Task: estimate the r2SCAN meta-GGA result for CsRb<sub>2</sub>BiF<sub>6</sub> [No. 146] (+1% isotropic strain within the (0001) plane).
Answer: average volume per atom 23 Å³/atom

Task: estimate the TPSS result for SrYNO [P4/mmm].
Answer: average volume per atom 16 Å³/atom

Task: estimate the vdW-DF result for In<sub>4</sub>SnSb [No. 99].
Answer: average volume per atom 33 Å³/atom

Q: What does r2SCAN meta-GGA give for AlNbO<sub>4</sub> [No. 65]?
A: The average volume per atom is 10 Å³/atom.

Task: estimate the PET-OMAD-S (machine-learned potential) result for Ta<sub>2</sub>NbRu [No. 123] (-0.75% isotropic strain within the (100) plane).
Answer: average volume per atom 16 Å³/atom

Task: estimate the r2SCAN+D4 result for SiO<sub>2</sub> [No. 72] (-3.6% isotropic strain within the (010) plane).
Answer: average volume per atom 12 Å³/atom
Experimentally, unstrained SiO2 (P3121) has a volume of 12.56 Å³/atom (diffraction).

Task: estimate the r2SCAN+SOC result for W2Al [I4/mmm].
Answer: average volume per atom 16 Å³/atom

Task: estimate the HSE06 hybrid DFT result for L12 Ni<sub>3</sub>Al (uniaxial strain ε = +1% along [001]).
Answer: average volume per atom 11 Å³/atom